{"formula": "Al2Ga3AsSb4", "sg": "R3m", "case": "-1.6% axial strain in the [0001] direction", "xc": "DFT (r2SCAN)", "lattice parameter a [Å]": 4.304, "c-axis lattice parameter [Å]": 51.69, "crystallographic density Dx [g/cc]": 4.956, "mean NN distance [Å]": 2.591, "minimum distance from As to its nearest neighbors [Å]": 2.440, "distance from arsenic to the furthest atom in its first coordination sphere [Å]": 2.580}
{"formula": "TaPt", "sg": "Cmcm", "case": "+3% biaxial strain in the (010) plane, other dimensions held", "lab value": "unstrained TaPt (phase not stated): band gap 0 eV (a metal, no gap)", "xc": "r²SCAN+SOC", "calculated band-gap energy [eV]": 0.0}
{"formula": "Al4PAs2Sb", "sg": "I-42m", "xc": "DFT (LDA)", "electron band mass [mₑ]": 0.21}
{"formula": "Pd4Nb", "sg": "I4/m", "xc": "hybrid DFT (HSE06)", "remark": "without LO-TO splitting", "ω_max(Γ) [cm⁻¹]": 204}
{"formula": "Ti2LaKO6", "sg": "Imm2", "xc": "hybrid DFT (HSE06)", "volume [A^3/atom]": 12}
{"formula": "NaAgSeTe2", "sg": "C2/c", "xc": "DFT (r2SCAN)", "crystallographic density Dx [g/cc]": 5.074, "mean NN distance [Å]": 2.753, "lattice parameter a [Å]": 6.791, "b-axis length [Å]": 10.16, "c-axis lattice parameter [Å]": 9.007, "lattice angle β of the conventional cell [degrees]": 101.5}
{"formula": "ZnCuYLa", "sg": "F-43m", "xc": "MS2", "density of states N(E) averaged over approximately EF ± 0.2 eV [states/eV per atom]": 0.915, "average band velocity magnitude at EF [10⁵ m/s]": 3.373}
{"formula": "CuRuHfMg", "sg": "F-43m", "xc": "DFT (r2SCAN)", "electrical resistivity at 300 K [micro-ohm cm]": 17}
{"formula": "NbZrCN", "sg": "P4/mmm", "xc": "PBEsol+DMFT", "largest local d moment surviving at long times in the paramagnet [Bohr magnetons]": 0.091, "maximum instantaneous local moment of a d shell [Bohr magnetons]": 1.644, "quasiparticle mass enhancement": 1.058}
{"formula": "TiHf2SiC4", "sg": "P3m1", "xc": "MACE-MPA-0+D3(BJ) (machine-learned potential)", "remark": "doubtful: it relaxed to a cell whose proportions differ from the given one's by over 8%", "lowest zone-center optical phonon frequency (negative if imaginary) [cm⁻¹]": 60.32}
{"formula": "Ga2InP3", "sg": "Cmc21", "case": "-2.4% biaxial strain parallel to (100)", "xc": "DFT (r2SCAN)", "lowest zone-center optical phonon frequency (negative if imaginary) [cm⁻¹]": 53.60, "ε∞ (isotropic average)": 9.219, "directionally averaged long-wavelength refractive index": 3.036}
{"formula": "TaBiSrBaO6", "sg": "Cm", "xc": "DFT (PBEsol)", "enthalpy of formation [eV per atom]": -2.6}
{"formula": "PbCdAs2", "sg": "P-4m2", "xc": "LAK", "enthalpy of formation [eV per atom]": -0.1}
{"formula": "In2ScN3", "sg": "Imm2", "xc": "DD-RSH-CAM", "calculated band-gap energy [eV]": 2.2}
{"formula": "LiICl2", "sg": "P63/mmc", "xc": "PBEsol+D3(BJ)", "lowest zone-center optical phonon frequency (negative if imaginary) [cm⁻¹]": -37.63}
{"formula": "Ruddlesden-Popper ZrBa2O4", "sg": "I4/mmm", "case": "+2% axial strain in the [100] direction", "lab value": "unstrained ZrBa2O4 (I4/mmm): volume 17.16 Å³/atom (diffraction)", "xc": "DFT (PBEsol)", "volume [A^3/atom]": 17}
{"formula": "SmNaO2", "sg": "I41/amd", "xc": "SevenNet-l3i5 (machine-learned potential)", "volume [A^3/atom]": 15}
{"formula": "Mn3Si", "sg": "P63/mmc", "xc": "DFT (r2SCAN)", "remark": "not the ground state", "magnetic moment per atom [Bohr magnetons per atom]": 2.4}
{"formula": "RbClF2", "sg": "R-3m", "xc": "HSE06+BSE", "binding energy E_bind of the lowest momentum-direct exciton [eV]": 4.689, "lowest bright exciton energy [eV]": 4.702}
{"formula": "ZnCdSSe", "sg": "P-6m2", "xc": "r²SCAN+rVV10", "enthalpy of formation [eV per atom]": -0.6}
{"formula": "Zn2CdS3", "sg": "I-4m2", "xc": "vdW-DF-cx", "calculated minimum direct band gap [eV]": 1.700}
{"formula": "AgCo2Y", "sg": "P4/mmm", "xc": "MACE-MPA-0 (machine-learned potential)", "enthalpy of formation [eV per atom]": 0.2}
{"formula": "MgPt6Cu", "sg": "Fm-3m", "xc": "hybrid DFT (HSE06)", "calculated band-gap energy [eV]": 0.0}
{"formula": "BiLa6S12", "sg": "R-3", "xc": "HISS", "calculated band-gap energy [eV]": 0.0}